Computed values

Co2Br3I [P-6m2] by SevenNet-0 (machine-learned potential) -> GH 8.64 GPa, VRH Young's modulus 23.68 GPa, C11 33.79 GPa, C12 31.47 GPa, C13 15.97 GPa, C33 89.09 GPa
SrNbO3 [Pm-3m], on the lattice of SrFeO3 by PET-OMat-S (machine-learned potential) -> GH 90.49 GPa, VRH Young's modulus 247.7 GPa, C11 591.3 GPa, C12 174.8 GPa, C44 47.75 GPa, polycrystalline Poisson's ratio ν (Hill average) 0.368
orthorhombic AgCuSn2 [Pnnm] by MACE-MPA-0 (machine-learned potential) -> GH 11.39 GPa, VRH Young's modulus 32.07 GPa
WZ indium monoarsenide by SCAN (remark: doubtful) -> GH 21.45 GPa, VRH Young's modulus 57.45 GPa, polycrystalline Poisson's ratio ν (Hill average) 0.339, estimated Vickers hardness (empirical correlation) 3.239 GPa, longitudinal acoustic velocity (polycrystalline average) 3.973 km/s, S-wave velocity of the polycrystalline material 1.960 km/s [experiment: InAs (F-43m): shear modulus 28 GPa, Young's modulus 76 GPa (polycrystal), Poisson's ratio 0.3, Knoop hardness 4.22 GPa, longitudinal speed of sound 4.35 km/s, transverse speed of sound 2.35 km/s]
tetragonal NaTi2CAs [P4mm] by MACE-MPA-0 (machine-learned potential) -> GH 15.30 GPa, VRH Young's modulus 42.25 GPa, C11 108.8 GPa, C12 73.16 GPa, C13 23.76 GPa, C33 89.37 GPa
tetragonal YGa2AlN4 [P-42m] by PET-OMat-S (machine-learned potential) -> GH 58.55 GPa, VRH Young's modulus 155.0 GPa, C11 207.3 GPa, C12 119.6 GPa, C13 115.8 GPa, C33 202.7 GPa
Y3Ga2AlN6 [Cm] by SevenNet-l3i5+D3(BJ) (machine-learned potential) -> GH 38.98 GPa, VRH Young's modulus 106.5 GPa, polycrystalline Poisson's ratio ν (Hill average) 0.366, longitudinal acoustic velocity (polycrystalline average) 6.074 km/s, S-wave velocity of the polycrystalline material 2.789 km/s, elastic Debye temperature θD 385.6 K
rocksalt aluminium arsenide by MACE-MPA-0 (machine-learned potential) -> GH 38.17 GPa, VRH Young's modulus 99.12 GPa, C11 152.7 GPa, C12 46.65 GPa, C44 30.57 GPa, polycrystalline Poisson's ratio ν (Hill average) 0.298 [experiment: AlAs (F-43m): shear modulus 44 GPa, Young's modulus 116 GPa; AlAs (zincblende, F-43m): Poisson's ratio 0.3]
monoclinic YScAl2N4 [C2/m] by PET-OMAD-S (machine-learned potential) -> GH 111.9 GPa, VRH Young's modulus 281.1 GPa, polycrystalline Poisson's ratio ν (Hill average) 0.256, longitudinal acoustic velocity (polycrystalline average) 8.432 km/s, S-wave velocity of the polycrystalline material 4.829 km/s, elastic Debye temperature θD 728.3 K
monoclinic In3GaAsSb3 [Cm] by PET-OMat-S (machine-learned potential) -> GH 21.83 GPa, VRH Young's modulus 55.65 GPa
MgSnN2 [P3m1] by PBE (remark: doubtful) -> GH 56.63 GPa, VRH Young's modulus 145.7 GPa, C11 204.0 GPa, C12 86.83 GPa, C13 63.05 GPa, C33 194.2 GPa
tetragonal Li2CdSnS4 [I-42m] by PET-OMat-S+D3(BJ) (machine-learned potential) -> GH 16.33 GPa, VRH Young's modulus 43.46 GPa, C11 60.22 GPa, C12 42.66 GPa, C13 34.12 GPa, C33 48.64 GPa
orthorhombic TaTiO4 [Pmmm] by PET-OMat-S (machine-learned potential) -> GH 92.99 GPa, VRH Young's modulus 244.2 GPa, polycrystalline Poisson's ratio ν (Hill average) 0.313, longitudinal acoustic velocity (polycrystalline average) 6.958 km/s, S-wave velocity of the polycrystalline material 3.628 km/s, elastic Debye temperature θD 535.9 K
ScAl2B5P8 [Cm] by PET-OMAD-S (machine-learned potential) -> GH 59.24 GPa, VRH Young's modulus 148.4 GPa, polycrystalline Poisson's ratio ν (Hill average) 0.253, longitudinal acoustic velocity (polycrystalline average) 7.915 km/s, S-wave velocity of the polycrystalline material 4.553 km/s, elastic Debye temperature θD 616.5 K
InAl2As3 [P3m1] by PBE -> GH 34.06 GPa, VRH Young's modulus 86.06 GPa, C11 111.7 GPa, C12 37.74 GPa, C13 31.33 GPa
monoclinic Li2CoGeO4 [P2/m] by SevenNet-0 (machine-learned potential) -> GH 41.23 GPa, VRH Young's modulus 110.0 GPa, polycrystalline Poisson's ratio ν (Hill average) 0.333, longitudinal acoustic velocity (polycrystalline average) 5.914 km/s, S-wave velocity of the polycrystalline material 2.957 km/s, elastic Debye temperature θD 471.0 K